PZT 50/50 (I4/m) ((001)-plane biaxial strain: -1.5%) was studied in PBEsol, where its lattice constant a equals 5.567 Å, its c equals 8.216 Å, its theoretical density equals 8.471 g cm⁻³, its mean nearest-neighbor separation equals 2.097 Å, its d$_{min}$(Pb–first shell) equals 2.604 Å and its maximum distance from Pb to its first-shell neighbors equals 3.113 Å. Within PBE+D3(BJ), TaPt$_4$S$_{10}$ (C2/m) ((100)-plane biaxial strain: -2%) is found to have a lattice constant a of 21.26 Å, a b-axis lattice constant of 3.469 Å, a c of 7.764 Å, a theoretical density of 7.961 g cm⁻³, a mean nearest-neighbor separation of 2.392 Å and a d$_{min}$(S–first shell) of 2.372 Å. In2Al2N3P (Pmm2) was studied in LDA, where its lattice constant a equals 3.390 Å, its b-axis lattice constant equals 3.506 Å, its c equals 9.785 Å, its theoretical density equals 5.092 g cm⁻³, its mean nearest-neighbor separation equals 2.032 Å and its d$_{min}$(N–first shell) equals 1.921 Å. copper gallium oxide (R3m) was studied in LDA, where its lattice constant a equals 3.215 Å, its c equals 15.34 Å, its theoretical density equals 5.998 g cm⁻³, its mean nearest-neighbor separation equals 1.882 Å, its d$_{min}$(Ga–first shell) equals 1.830 Å and its maximum distance from Ga to its first-shell neighbors equals 1.938 Å. When CuGaO2 (R-3m) is measured, the density is 6.034 g/cm³ (X-ray). Within PBE, Lu$_{12}$Ni$_2$In$_3$ (I4/mmm) is found to have a lattice constant a of 9.469 Å and a c of 9.704 Å. Within PBE, Ni2SiGe (Pmc21) (-2.25% uniaxial strain along [010]) is found to have a lattice constant a of 3.486 Å, a b-axis lattice constant of 5.599 Å, a c of 5.268 Å, a theoretical density of 7.044 g cm⁻³, a mean nearest-neighbor separation of 2.314 Å and a d$_{min}$(Ge–first shell) of 2.341 Å. Within r2SCAN, SrPbZrNbO$_6$ (P4mm) (at 5 GPa) is found to have a lattice constant a of 4.059 Å, a c of 8.172 Å, a theoretical density of 7.090 g cm⁻³, a mean nearest-neighbor separation of 2.166 Å and an average nearest-neighbor distance at the 12-coordinate Sr site of 2.841 Å. Within PBE+U, Gd$_3$CoGe$_2$ (Pnma) is found to have a lattice constant a of 11.70 Å, a b-axis lattice constant of 4.171 Å and a c of 11.42 Å. When it is measured, a = 11.585, b = 4.191, c = 11.209 Å (polycrystal, powder X-ray diffraction, on the paper's own axes). magnesium phosphide (P$\bar{3}$m1) ((0001)-plane biaxial strain: -1%) was studied in PBEsol, where its lattice constant a equals 4.095 Å, its c equals 6.522 Å, its theoretical density equals 2.364 g cm⁻³, its mean nearest-neighbor separation equals 2.562 Å, its d$_{min}$(P–first shell) equals 2.501 Å and its maximum distance from P to its first-shell neighbors equals 2.805 Å. Experimentally, unstrained Mg3P2 (Ia-3) has a density of 2.055 g/cm³. Within r2SCAN+D3(BJ), In$_4$SeS$_3$ (P$\bar{3}$m1) ((0001)-plane biaxial strain: +1%) is found to have a lattice constant a of 3.948 Å, a c of 32.68 Å, a theoretical density of 4.777 g cm⁻³, a mean nearest-neighbor separation of 2.561 Å, a d$_{min}$(S–first shell) of 2.539 Å and a maximum distance from S to its first-shell neighbors of 2.539 Å. MgZnO$_2$ (P3m1) (P3m1 chemical order, 50% hetero-pairs) was studied in PBE, where its lattice constant a equals 3.300 Å, its c equals 20.83 Å, its theoretical density equals 4.114 g cm⁻³ and its mean nearest-neighbor separation equals 1.996 Å. Within PBEsol, In$_4$P$_3$As (Amm2) (-2% [001] uniaxial strain) is found to have a lattice constant a of 4.226 Å, a b-axis lattice constant of 8.451 Å, a c of 11.62 Å, a theoretical density of 5.020 g cm⁻³, a mean nearest-neighbor separation of 2.552 Å and a d$_{min}$(As–first shell) of 2.598 Å. TiTa (Cmmm) ((010)-plane biaxial strain: +1%) was studied in PBE, where its lattice constant a equals 3.318 Å, its b-axis lattice constant equals 4.589 Å, its c equals 4.682 Å, its theoretical density equals 10.66 g cm⁻³, its mean nearest-neighbor separation equals 2.831 Å and its d$_{min}$(Ti–first shell) equals 2.831 Å. Within PBEsol, RuO2 (P42/mnm) (+1% biaxial strain in the (001) plane) is found to have a lattice constant a of 4.511 Å, a c of 3.071 Å, a theoretical density of 7.073 g cm⁻³, a mean nearest-neighbor separation of 1.946 Å, a d$_{min}$(Ru–first shell) of 1.946 Å and a maximum distance from Ru to its first-shell neighbors of 1.976 Å. Experiment gives unstrained RuO2 (P42/mnm) a density of 7 g/cm³. Experiment gives unstrained RuO2 (tetragonal, P42/mnm) a = 4.51, c = 3.11 Å. alpha-quartz SiO2 (P3221) (-0.5% biaxial strain in the (0001) plane) was studied in PBEsol, where its lattice constant a equals 4.923 Å, its c equals 5.447 Å, its theoretical density equals 2.618 g cm⁻³, its mean nearest-neighbor separation equals 1.620 Å, its d$_{min}$(Si–first shell) equals 1.620 Å and its maximum distance from Si to its first-shell neighbors equals 1.624 Å. Measurements on unstrained SiO2 (α-quartz, P3221) find a = 4.914, c = 5.405 Å. Measurements on unstrained SiO2 (β-quartz (low-temperature form, trigonal), P3121) find a density of 2.65 g/cm³ (293 K). Within PBEsol, YSc$_3$Al$_3$N$_7$ (R3m) ((0001)-plane biaxial strain: +3.6%) is found to have a lattice constant a of 3.202 Å, a c of 51.99 Å, a theoretical density of 4.346 g cm⁻³, a mean nearest-neighbor separation of 2.204 Å, a d$_{min}$(Al–first shell) of 2.154 Å and a maximum distance from Al to its first-shell neighbors of 2.179 Å. Within PBE, B2 CoFe (Pm$\bar{3}$m) (at 15 GPa) is found to have a lattice constant a of 2.780 Å, a theoretical density of 8.869 g cm⁻³, a mean nearest-neighbor separation of 2.408 Å, a d$_{min}$(Co–first shell) of 2.408 Å, a maximum distance from Co to its first-shell neighbors of 2.408 Å and a ΔV/V$_0$ of -6.321 %. In the lab, CoFe (CsCl type, Pm-3m) at ambient pressure shows a = 2.857 Å. In the lab, CoFe (wairauite, Pm-3m) at ambient pressure shows a density of 8.2 g/cm³. Within r2SCAN, Co$_7$Ni (Pmm2) ((001)-plane biaxial strain: -1.5%) is found to have a lattice constant a of 3.941 Å, a b-axis lattice constant of 4.874 Å, a c of 4.345 Å, a theoretical density of 9.376 g cm⁻³, a mean nearest-neighbor separation of 2.425 Å and a d$_{min}$(Ni–first shell) of 2.424 Å. Au$_3$InSb (P2/m) (+3% [001] uniaxial strain) was studied in PBEsol, where its lattice constant a equals 5.879 Å, its b-axis lattice constant equals 4.668 Å, its c equals 7.882 Å, its theoretical density equals 12.71 g cm⁻³, its mean nearest-neighbor separation equals 2.765 Å and its d$_{min}$(In–first shell) equals 2.724 Å. W$_2$Al (P4$_2$/mnm) ((110)-plane biaxial strain: -0.5%) was studied in PBE, where its lattice constant a equals 9.594 Å, its c equals 4.989 Å, its theoretical density equals 14.27 g cm⁻³, its mean nearest-neighbor separation equals 2.561 Å, its d$_{min}$(W–first shell) equals 2.480 Å and its maximum distance from W to its first-shell neighbors equals 3.174 Å. Ba$_2$Cr$_2$O$_5$ (Pbam) was studied in PBE+U, where its lattice constant a equals 5.804 Å, its b-axis lattice constant equals 11.41 Å and its c equals 3.992 Å. Within PBE, Ti$_4$PtSi$_3$ (Pm) is found to have a lattice constant a of 5.081 Å, a b-axis lattice constant of 3.696 Å, a c of 6.687 Å, a theoretical density of 6.226 g cm⁻³, a mean nearest-neighbor separation of 2.512 Å and a lattice angle β of the conventional cell of 90.19 degrees. YScInN$_3$ (I4mm) ((110)-plane biaxial strain: +1.5%) was studied in PBE, where its lattice constant a equals 3.352 Å, its c equals 14.38 Å, its theoretical density equals 5.975 g cm⁻³, its mean nearest-neighbor separation equals 2.281 Å, its d$_{min}$(Sc–first shell) equals 2.221 Å and its maximum distance from Sc to its first-shell neighbors equals 2.400 Å. In$_3$BN$_4$ (Pm) was studied in PBE, where its lattice constant a equals 5.379 Å, its b-axis lattice constant equals 3.400 Å, its c equals 5.821 Å, its theoretical density equals 6.416 g cm⁻³, its mean nearest-neighbor separation equals 1.875 Å and its lattice angle β of the conventional cell equals 91.16 degrees.